DFT results

Compound, Space group, System, Method, Result, lab value
uranium borocarbide, #63, -, r²SCAN, lattice constant a 3.619 Å; lattice constant b 11.91 Å; lattice constant c 3.291 Å; density 12.21 g/cm³; mean distance to the nearest neighbour 1.828 Å; shortest distance between two atoms 1.575 Å, "a = 3.593, b = 11.989, c = 3.347 Å (295 K, on the paper's own axes)"
FeMnCaSi₂, #119, "point defect Ge_Si, 25% Ge substitution", r²SCAN, lattice constant a 3.884 Å; lattice constant c 10.69 Å; mean distance from the doped site to its 5 nearest neighbours 2.471 Å; change in volume per atom 1.969 %, -
Hf2Pd2Au, Cmcm, -, r²SCAN, lattice constant a 14.86 Å; lattice constant b 4.930 Å; lattice constant c 4.881 Å; density 14.24 g/cm³; mean distance to the nearest neighbour 2.768 Å; shortest distance between two atoms 2.741 Å, -
BiHf₂Ba₃O₉, #147, "point defect Sr_Ba (site 2 of 2), 1/9 substitution", GGA-PBEsol, lattice constant a 5.961 Å; lattice constant c 7.319 Å; mean distance from the doped site to its 12 nearest neighbours 2.957 Å; change in volume per atom -0.687 %, -
hexagonal cadmium selenide, -, "point defect Lu_Cd, 1/18 substitution", r²SCAN, lattice constant a 4.369 Å; lattice constant c 7.135 Å; mean distance from the doped site to its 4 nearest neighbours 2.685 Å; change in volume per atom 1.665 %, -
MnZnCr4S8, I-4m2, -, r²SCAN, lattice constant a 7.102 Å; lattice constant c 10.05 Å, -
Ir₃Ge, #140, "point defect Ru_Ir (12-fold site), 16.7% Ru substitution", r²SCAN, lattice constant a 5.252 Å; lattice constant c 8.246 Å; mean distance from the doped site to its 12 nearest neighbours 2.751 Å; change in volume per atom -0.383 %, -
fergusonite gadolinium niobate, -, "point defect Te_Nb, 1/4 substitution", GGA-PBEsol, lattice constant a 7.049 Å; lattice constant b 11.04 Å; lattice constant c 5.112 Å; mean distance from the doped site to its 4 nearest neighbours 1.968 Å; change in volume per atom 1.358 %, -
RuNiSi, -, "(001) film, about 10 Å thick (on the ordered crystal's own axes)", GGA-PBEsol, lattice constant a 3.712 Å; lattice constant b 5.460 Å; mean distance to the nearest neighbour 2.318 Å; height between the outermost atoms 9.395 Å, -
VNbTi₂Si₄, #47, "point defect Pb_Ti (next to 4 Nb and 8 Si), 12.5% Pb substitution", r²SCAN, lattice constant a 3.537 Å; lattice constant b 4.506 Å; lattice constant c 7.471 Å; mean distance from the doped site to its 12 nearest neighbours 2.962 Å; change in volume per atom 3.509 %, -
Ni2AgIn, P-6m2, "Mg substituting for In (9-fold site), 1 in 9", r²SCAN, lattice constant a 5.046 Å; lattice constant c 8.864 Å; mean distance from the doped site to its 9 nearest neighbours 2.716 Å; change in volume per atom -0.294 %, -
PbSnCdBeAs₄, #5, -, r²SCAN, lattice constant a 8.302 Å; lattice constant b 12.00 Å; lattice constant c 5.871 Å; density 5.997 g/cm³; mean distance to the nearest neighbour 2.434 Å; mean distance from Sn to its 4 nearest neighbours 2.651 Å, -
zirconium silicate, #141, "point defect Se_O, 1/32 substitution", HSE, lattice constant a 6.694 Å; lattice constant c 6.025 Å; mean distance from the doped site to its nearest neighbour 2.098 Å; change in volume per atom 3.321 %, -
InYb₂Ge₂, #127, "point defect Al_In, 1/6 substitution", r²SCAN, lattice constant a 7.202 Å; lattice constant c 4.307 Å; mean distance from the doped site to its 4 nearest neighbours 2.763 Å; change in volume per atom -1.219 %, -
HfPtS2Se2, P3m1, "As substituting for Se (next to 3 Pt), 1 in 8", r²SCAN+D3(BJ), lattice constant a 3.671 Å; lattice constant c 11.17 Å; mean distance from the doped site to its 3 nearest neighbours 2.445 Å; change in volume per atom -1.036 %, -
Al2SnO5, Cmcm, -, r²SCAN, lattice constant a 3.637 Å; lattice constant b 9.571 Å; lattice constant c 10.06 Å, -
CoRh₂, #164, -, r²SCAN, lattice constant a 2.652 Å; lattice constant c 12.76 Å; density 11.31 g/cm³; mean distance to the nearest neighbour 2.567 Å; shortest distance between two atoms 2.471 Å, -
elpasolite FeNaK₂F₆, -, -, r²SCAN, lattice constant a 8.270 Å, "a = 8.323 Å (elpasolite, X-ray diffraction)"
cubic tin telluride, -, "point defect I_Te, 1/16 substitution", GGA-PBEsol, lattice constant a 6.312 Å; mean distance from the doped site to its 6 nearest neighbours 3.265 Å; change in volume per atom 0.897 %, -
InAu₂PdCo, #156, -, r²SCAN, lattice constant a 4.304 Å; lattice constant c 5.682 Å, -
Sn₂Zn₂P₃As, #5, -, r²SCAN, lattice constant a 12.78 Å; lattice constant b 5.697 Å; lattice constant c 5.708 Å; β of the conventional cell 116.5 °, -
Zr₂Hf₃S₉Te, -, "point defect Sb_S (site 3 of 9) in a sheet, 1/18 substitution", GGA-PBEsol, lattice constant a 3.595 Å; lattice constant b 15.93 Å; height between the outermost atoms 3.516 Å; mean distance from the doped site to its 3 nearest neighbours 2.908 Å; change in area per atom -0.008 %, -
silica, #58, "point defect Ge_Si, 1/16 substitution", HSE, lattice constant a 5.042 Å; lattice constant b 8.899 Å; change in volume per atom 0.313 %, -
ScZrIn, P63/mmc, -, r²SCAN, lattice constant a 5.037 Å; lattice constant c 6.157 Å; density 6.162 g/cm³; mean distance to the nearest neighbour 2.965 Å; shortest distance between two atoms 2.908 Å, -
stannite copper cadmium tin sulfide, #121, "point defect Lu_Cd, 1/4 substitution", GGA-PBEsol, lattice constant a 5.573 Å; lattice constant c 10.81 Å; mean distance from the doped site to its 4 nearest neighbours 2.533 Å; change in volume per atom 1.352 %, -
4H-tin disulfide, #186, -, rVV10, lattice constant a 3.740 Å; lattice constant c 11.73 Å, "a = 3.647, c = 11.811 Å (4-layer polytype)"
CuAuSi, #216, -, r²SCAN, lattice constant a 5.743 Å; density 10.12 g/cm³; mean distance to the nearest neighbour 2.487 Å; shortest distance between two atoms 2.487 Å, -
Sn₄Cu₃AgCa₂, #21, "point defect Y_Ca, 1/6 substitution", r²SCAN, lattice constant a 6.206 Å; lattice constant b 6.242 Å; lattice constant c 11.15 Å; mean distance from the doped site to its 16 nearest neighbours 3.440 Å; change in volume per atom -0.667 %, -
ordered Cd₀.₅Zn₀.₅Te, #5, "point defect Sb_Te (next to 2 Cd and 2 Zn), 5.56% Sb substitution", r²SCAN, lattice constant a 6.297 Å; lattice constant b 19.17 Å; lattice constant c 6.303 Å; mean distance from the doped site to its 4 nearest neighbours 2.688 Å; change in volume per atom -0.221 %, -
Mn3Ge, P63/mmc, "Be substituting for Ge, 16.7% Be", GGA-PBEsol, lattice constant a 5.036 Å; lattice constant c 4.074 Å; mean distance from the doped site to its 12 nearest neighbours 2.465 Å; change in volume per atom -2.640 %, -
AuPdSc₂, #123, -, r²SCAN, lattice constant a 3.344 Å; lattice constant c 6.666 Å, -
VTi₃Si₂Ge₂, #47, -, r²SCAN, lattice constant a 3.580 Å; lattice constant b 4.431 Å; lattice constant c 7.465 Å, -